| Compound | Symmetry | System | Functional | Remark | Result | experimental value |
|---|---|---|---|---|---|---|
| hexagonal ordered In0.5Ga0.5Te | P-6m2, hexagonal | - | MACE-MPA-0+D3(BJ) (machine-learned potential) | without LO-TO splitting | highest optical phonon frequency at Γ 240 cm⁻¹ | - |
| orthorhombic HfNiGe2Si2 | F222, orthorhombic | on the lattice of TiNiGe2Si2 | DFT (PBE) | - | DOS near EF (about ±0.2 eV) 0.533 states/eV per atom | - |
| brookite (TiO2) | - | -2% uniaxial strain along [001] | GFN1-xTB (tight binding) | - | atomic volume 9.5 Å³ per atom | unstrained TiO2 (Pbca): volume 10.72 Å³/atom (diffraction) |
| rhombohedral InBNSb | R3m, rhombohedral | - | DFT (PBEsol) | - | DOS near EF (about ±0.2 eV) 0.129 states/eV per atom | - |
| ScBa2NbO6 | P4/mmm | - | DFT (PBE) | - | atomic volume 14.3 Å³ per atom | - |
| rutile MgF2 | P42/mnm, tetragonal | +3% biaxial strain in the (001) plane, other dimensions held | PET-MAD-S 1.6 (machine-learned potential) | - | strain energy per atom 13.26 meV per atom; average in-plane stress (tensile positive) 5.979 GPa | - |
| HfPtS4 | P2/m | - | r2SCAN+rVV10 | - | electron band mass 0.44 m_0 | - |
| SnReS3Se | P3m1 | at 1.5 GPa | HSEsol | - | max. atomic spin moment ms 2.005 μ_B | - |